Calculated properties

CsRbLaPd$_{5}$As$_{2}$ (Cmcm, #63) by DFT-r2SCAN => G-modulus 13 GPa, elastic modulus 35 GPa
Ta$_{29}$AsN$_{50}$(031) surface (Amm2, #38) by DFT-r2SCAN => surface energy 1.53 J/m²
Mg$_{6}$ZnAlSbTe$_{7}$ (Pm, #6) by r2SCAN+rVV10 => net magnetization 0.00 μB/atom
Ag16Cd7PdGe8S32 (P1), no spin by r2SCANh => ΔE$_{f}$ -0.45 eV/atom
paratellurite (TeO$_{2}$) by r2SCAN+rVV10 => volume per atom 14.6 Å3/atom; vs experiment: volume 14.66 Å³/atom (diffraction)
NaAs (P2$_{1}$/c, #14) by r2SCAN+rVV10 => crystal density 3.54 g/cm³, energy above the lowest-energy combination of other phases -31 meV per atom, cohesive energy of the solid 2.61 eV/atom
NaAg$_{2}$Y$_{3}$F$_{12}$ (P3, #143) by DFT-HSE06 => calculated minimum direct band gap 5.21 eV, calculated fundamental gap including spin–orbit effects 5.01 eV
Ca$_{20}$Si$_{8}$O$_{33}$(CO$_{3}$)$_{3}$ (P1, #1) by BEEF-vdW => net magnetization 0.00 μB/atom
Be$_{2}$Si$_{2}$SbAs$_{3}$(20$\bar{1}$) surface (C2, #5) by DFT-r2SCAN => surface energy 0.97 J/m²
orthorhombic perovskite CaHfO$_{3}$ by derived from the study of a defect (r2SCAN, against HSE06's band edges), and from the study of self-trapping (r2SCAN, with the carrier's self-interaction removed) => ΔE for replacing h⁺ with H⁺ -1.29 eV
Ba$_{2}$Ni$_{2}$GeP (C2/m, #12) by DFT-r2SCAN => ΔE$_{f}$ -0.77 eV/atom
NbWB (Cmcm, #63) by DFT-r2SCAN => B$_{0}$ 292 GPa
BaMgH$_{3}$F(110) surface (Pnma, #62) by DFT-r2SCAN => surface energy 0.22 J/m²
HgPb$_{3}$ (Pm$\bar{3}$m, #221) by DFT-r2SCAN => G-modulus 7 GPa, elastic modulus 19 GPa
Ba$_{3}$GaN$_{3}$ (P6$_{3}$/m, #176) by r2SCAN+rVV10 => B$_{0}$ 51 GPa
ScTi$_{6}$Ru$_{7}$(11$\bar{2}$0) surface (R$\bar{3}$, #148) by DFT-r2SCAN => surface energy 2.80 J/m²